Simulation summary

Q: What does MS-B86bl give for the Y3CuAl3Si2(10-10) surface (space group P-62m, No. 189) (17.8 Å thin film) (remark: doubtful: it includes the strain energy of another functional's geometry)?
A: The surface energy is 1.16 J/m².

Task: estimate the r2SCAN result for a Sb-for-Sn substitution (Sb_Sn) in SrIn2SnO6 (space group R3, No. 146) (site fraction 1/4) (remark: doubtful).
Answer: substitution energy 1.48 eV

Q: What does r2SCAN give for a neutral Mo vacancy (site 3 of 4) in TaMo3 (space group P4/mmm) (32-atom cell)?
A: The density of states within about 0.4 eV of the Fermi level is 0.647 states/eV per atom.

Task: estimate the r2SCAN result for K3Rb2AuO2Te (space group P-4m2, No. 115).
Answer: elastic Debye temperature 180.0 K

Q: What does r2SCAN give for a Li-for-Pd substitution (Li_Pd) in NiAs-type palladium monotelluride (site fraction 1/16)?
A: The density of states within about 0.4 eV of the Fermi level is 0.498 states/eV per atom.

Q: What does PET-OMAD-S+D3(BJ) (machine-learned potential) give for Al4InGaSe6 (space group Cm, No. 8)?
A: The volume is 23.8 Å³ per atom.

Task: estimate the r2SCAN result for Mg substituting for Sn (next to 4 Ge) in Si3Ge2Sn (space group Cm) (1 in 6) (remark: doubtful).
Answer: substitution energy 0.79 eV

Q: What does r2SCAN give for a neutral Te vacancy in a sheet of RhTeBr (36-atom cell) (remark: doubtful)?
A: The work function is 5.75 eV.

Q: What does PBEsol give for ScRh3 (space group Pm-3m)?
A: The formation energy is -0.59 eV per atom.
When it is measured, the formation enthalpy is -206.8 kJ/mol, or -0.5358 eV/atom (powder, direct synthesis calorimetry).

Task: estimate the PBEsol result for Sn substituting for Al in Pu3Al (space group P4mm) (1 in 8).
Answer: lattice constant a 4.558 Å, lattice constant c 3.828 Å, mean distance from the doped site to its 14 nearest neighbours 3.242 Å and change in volume per atom 1.828 %

Q: What does GW (G₀W₀@r2SCAN) give for the KZrF5(001) surface (space group Immm, No. 71) (9.1 Å thin film)?
A: The calculated band gap is 11.32 eV.

Q: What does PBEsol give for the In2GeSTe2(110) surface (space group I4mm, No. 107) (11.8 Å thin film)?
A: The calculated band gap is 0.00 eV.

Q: What does r2SCAN-L give for a Si-for-Ge substitution (Si_Ge) in Sc3NiGa3Ge2 (space group P31m, No. 157) (site fraction 1/6)?
A: The density of states within about 0.4 eV of the Fermi level is 0.482 states/eV per atom.

Q: What does BEEF-vdW give for a neutral Al vacancy (9-fold site) in Y3Ru2Al9 (space group Immm) (42-atom cell)?
A: The density of states within about 0.4 eV of the Fermi level is 0.474 states/eV per atom.

Q: What does LDA give for the MgPb3S3Se(010) surface (space group Cm, No. 8) (4.1 Å thin film)?
A: The calculated smallest direct gap is 2.162 eV.

Q: What does LDA give for a Cs-for-Rb substitution (Cs_Rb) in Rb2NaMgF6 (space group I4/mmm, No. 139) (site fraction 1/6)?
A: The density of states within about 0.4 eV of the Fermi level is 1.391 states/eV per atom.